Calculated properties

compound	symmetry	method	result	lab value
alpha-ZrNCl	Pmmn	HSE06	calculated direct band gap 2.91 eV	ZrNCl (R-3m): smallest direct gap = 3.4 eV (at an unstated temperature, by optical absorption)
UPS	P4/nmm	r²SCAN	mass density 8.33 g/cc; ΔE vs. competing phases -77 meV per atom; E_coh per atom 5.41 eV per atom; DOS at EF 0.46 per eV per atom	-
monoclinic Na2HfO3	C2/c	r²SCAN	mean atomic volume 12.2 Å^3/atom	-
ThOs2B2	Fddd	r²SCAN	heat of formation -0.58 eV per atom	-